Calculated properties

GdCoC2 [Cc]; r2SCAN; volume per atom: 12.2 Å3/atom
CaZrO3 [I4/mcm]; MACE-MPA-0+D3(BJ) (machine-learned potential); volume per atom: 13.4 Å3/atom; vs lab value: CaZrO3 (Pm-3m): volume 12.99 Å³/atom (diffraction)
ZrTi2Pt4Si4 (zirconium titanium platinum silicide) [No. 44]; PET-OMat-S (machine-learned potential); volume per atom: 15.8 Å3/atom
TaHfS3Se [No. 6]; r2SCAN+D3(BJ); volume per atom: 21.4 Å3/atom
Ir3Pt [P4/mmm]; r2SCAN; volume per atom: 14.5 Å3/atom
V6GaRh intermetallic [No. 200]; PBEsol; volume per atom: 13.1 Å3/atom
BaSr2Ag3O6 [C2/m]; LDA; volume per atom: 14.7 Å3/atom
ordered Co3Si1.5Ge0.5 [No. 8]; PBEsol; volume per atom: 11.5 Å3/atom
ZnInNO [Pmc21]; SevenNet-l3i5 (machine-learned potential); volume per atom: 14.3 Å3/atom
Ti5Nb4 intermetallic [No. 69]; r2SCAN; volume per atom: 17.5 Å3/atom
MgCaP2TeSe5 [No. 1]; r2SCAN+D3(BJ); volume per atom: 26.4 Å3/atom
Fe2Co3Ni3 [P-1]; PBEsol; volume per atom: 10.6 Å3/atom